DFT results

Calculations on Ge1 Hf1 O8 Si2 [No. 119] with DFT (PBEsol) (remark: without LO-TO splitting) yield a highest optical phonon frequency at Γ of 1067 1/cm.
With DFT (PBEsol), we obtain for PdNi2CoIn2 [Cmmm] (on the lattice of PdNi2AgIn2) an average DOS within approximately ±0.2 eV of the Fermi level of 1.099 states/eV per atom, a spin polarization near the Fermi level of -59.10 % and a maximum atom-resolved spin moment of 2.138 Bohr magnetons.
Calculations on B2 O6 Sn1 V1 [No. 148] (-2.4% uniaxial deformation along [0001], cell otherwise fixed) with OFR2 yield a maximum atom-resolved spin moment of 1.002 Bohr magnetons.
Calculations on silver radium rhenium oxide (AgRa2ReO6) [No. 225] with MS-PBEl yield a mean atomic volume of 16.0 A^3/atom.
Calculations on Mn2Sb3 [R-3c] with PBEsol+DMFT yield a long-time d-shell moment in the paramagnet (maximum over sites) of 1.638 Bohr magnetons, a max. instantaneous d moment of 2.467 Bohr magnetons and a mass enhancement m*/m of 3.472.
With GW (G0W0@r2SCAN), we obtain for ZrTiO4 [I-4m2] a computed energy band gap of 3.91 eV. Experimentally, ZrTiO4 (alloy, Pbcn) has a band gap of 3.65 eV (diffuse reflectance at room temperature).
Calculations on Ca2NiAu3Ga4 intermetallic [No. 115] with HSE06 hybrid DFT yield an average DOS within approximately ±0.2 eV of the Fermi level of 0.356 states/eV per atom.
With DFT (PBEsol), we obtain for Nd2MnReSn2 intermetallic [No. 115] (at p = 3 GPa) (remark: doubtful) a relative change in volume ΔV/V_0 of -3.972 %.